Calculated properties

compound	space group	system	experimental value	functional	result
Ru7LiN	Imm2	non-spin-polarized	-	DFT (r2SCAN)	crystal density 10.72 g cm⁻³; atomization energy per atom 5.67 eV atom⁻¹; D(E_F) 0.721 per eV per atom
Li2PdH4	I4/mmm	-	-	r²SCAN+rVV10	crystal density 3.20 g cm⁻³; atomization energy per atom 2.77 eV atom⁻¹
Be2Ti2C3	R-3m	-	-	DFT (r2SCAN)	average volume per atom 9 Å^3/atom
TiGe7O16	Cmmm	-	-	DFT (r2SCAN)	B_0 248 GPa
ScW3C	P4/mmm	-	-	DFT (r2SCAN)	rigidity modulus 128 GPa; Young's modulus (Y) 329 GPa
Sr3BiN	P63/mmc	-	-	r²SCAN+rVV10	crystal density 5.64 g cm⁻³; formation energy with respect to competing phases -170 meV atom⁻¹; atomization energy per atom 3.74 eV atom⁻¹
gallium nitride	P4/nmm	-	GaN (P63mc): formation enthalpy = -0.81 eV/atom (298 K, thermochemical tables)	r²SCAN+rVV10	formation energy per atom 0.1 eV atom⁻¹
Ru4Co2V2Ta3TiCaSb7	R3m	-	-	DFT (r2SCAN)	crystal density 8.95 g cm⁻³; formation energy with respect to competing phases 31 meV atom⁻¹; atomization energy per atom 5.09 eV atom⁻¹
GeTe	P213	no spin	GeTe (Fm-3m): volume = 27.16 Å³/atom (diffraction)	DFT (r2SCAN)	average volume per atom 30 Å^3/atom
Na4B5C5	Cm	-	-	linear response in r²SCAN	electron-phonon coupling constant λ 1.20
Re2GeSi	P-6m2	(0001) surface	-	DFT (r2SCAN)	WF 5.0 eV
trirutile magnesium tantalate	-	-	-	r²SCAN+rVV10	total magnetic moment per atom 0.0 μB/atom